With TPSS, we obtain for C6H5PO3 (space group P21/m) (at 1 GPa) a hole eff. mass (directional harmonic avg.) of 3.067 m0.
Calculations on cubic CaSiO3 perovskite (-0.75% biaxial strain in the (001) plane) with AM05 yield a hole eff. mass (directional harmonic avg.) of 0.875 m0, a strain energy E_s of 1.350 meV/atom and a mean in-plane stress σ_∥ (positive = tensile) of -3.083 GPa.
With r2SCAN meta-GGA, we obtain for Sr2GeO2Te2 (space group C2/m) (at 3 GPa) a hole eff. mass (directional harmonic avg.) of 0.360 m0.
With GGA-PBEsol, we obtain for BaBi2HfO6 (space group R3) (+2.25% shear strain between [0001] and [1-100]) (remark: doubtful) a hole eff. mass (directional harmonic avg.) of 1.788 m0.
Calculations on NaGeBiTe3 (space group P3m1) (+2% uniaxial strain along [0001]) with rMGGAC yield a hole eff. mass (directional harmonic avg.) of 0.561 m0.
Experimentally, WS2 (single-layer 2H, P63/mmc) has a hole mass of 0.45 m_e (monolayer, doped, 85 K, ARPES). Calculations on WS2 (space group P-6m2) (at 1.5 GPa) with LDA+SOC yield a hole eff. mass (directional harmonic avg.) of 0.859 m0.
Calculations on Mg2WMoN4 (space group P-6m2) with SCAN+rVV10 yield a hole eff. mass (directional harmonic avg.) of 0.388 m0.
Calculations on CdIn4P4S (space group R3m) (-1% biaxial strain in the (0001) plane) with r2SCAN meta-GGA yield a hole eff. mass (directional harmonic avg.) of 0.216 m0, a strain energy E_s of 2.326 meV/atom and a mean in-plane stress σ_∥ (positive = tensile) of -1.404 GPa.
With GGA-PBEsol, we obtain for Zn2SiO4-II (remark: doubtful) a hole eff. mass (directional harmonic avg.) of 2.753 m0.
With HSE06 hybrid DFT, we obtain for α-quartz GeO2 (+0.75% uniaxial strain along [1-100]) (remark: doubtful) a hole eff. mass (directional harmonic avg.) of 3.727 m0.
Calculations on SrCaS4 (space group P4/nbm) with GGA-PBEsol yield a hole eff. mass (directional harmonic avg.) of 0.464 m0, a VRH shear modulus G of 34.62 GPa, a VRH Young's modulus of 86.65 GPa, a C11 of 95.99 GPa and a C12 of 60.87 GPa.
Calculations on MgMoN2 (space group P63/mmc) (+3% biaxial strain in the (0001) plane) with DFT-LDA (remark: doubtful: the gap is so narrow that the bands may be inverted) yield a hole eff. mass (directional harmonic avg.) of 0.377 m0.
Calculations on Zn4S2SeTe (space group P3m1) with GGA-PBEsol (remark: doubtful: the gap is so narrow that the bands may be inverted) yield a hole eff. mass (directional harmonic avg.) of 0.266 m0.
Calculations on FrK2Ag3Sb2 (space group R-3m) with GGA-PBEsol (remark: doubtful) yield a hole eff. mass (directional harmonic avg.) of 0.473 m0.
With rVV10, we obtain for GeHF3 (space group P63) (at 8 GPa) a hole eff. mass (directional harmonic avg.) of 2.223 m0.
Calculations on Rb3AlF6 (space group I4/mmm) with DFT-LDA (remark: doubtful) yield a hole eff. mass (directional harmonic avg.) of 7.109 m0.
With LAK, we obtain for Cs2ScI5 (space group P4/mmm) (+0.75% uniaxial strain along [001]) (remark: doubtful) a hole eff. mass (directional harmonic avg.) of 0.891 m0.
Calculations on Bi2WO6 (space group Aea2) (+1% biaxial strain in the (100) plane) with GGA-PBEsol yield a hole eff. mass (directional harmonic avg.) of 3.999 m0, a strain energy E_s of 1.071 meV/atom and a mean in-plane stress σ_∥ (positive = tensile) of 1.198 GPa.
Calculations on BaSrNb4O12 (space group P2/m) (+2.4% biaxial strain in the (100) plane) with r2SCAN meta-GGA (remark: doubtful) yield a hole eff. mass (directional harmonic avg.) of 1.779 m0 and a strain energy E_s of 8.313 meV/atom.
With v2-sregTM, we obtain for Sr2Sc2O5 (space group P4/mmm) (on the lattice of Sr2Lu2O5) (remark: doubtful) a hole eff. mass (directional harmonic avg.) of 1.261 m0.
Calculations on Cs2HgSnS4 (space group C2) with DFT-LDA yield a hole eff. mass (directional harmonic avg.) of 2.219 m0.
With HSE06+D3(BJ), we obtain for CI3F (space group Pnma) (at 3 GPa) (remark: doubtful) a hole eff. mass (directional harmonic avg.) of 0.850 m0.
With r2SCAN+rVV10, we obtain for PbGe2Br6 (space group C2/m) (remark: doubtful) a hole eff. mass (directional harmonic avg.) of 1.073 m0.
With rev-vdW-DF2, we obtain for orpiment (As2S3) (-1.2% uniaxial strain along [001]) a hole eff. mass (directional harmonic avg.) of 0.761 m0, a strain energy E_s of 0.940 meV/atom and a uniaxial normal stress (compression negative) of -1.090 GPa.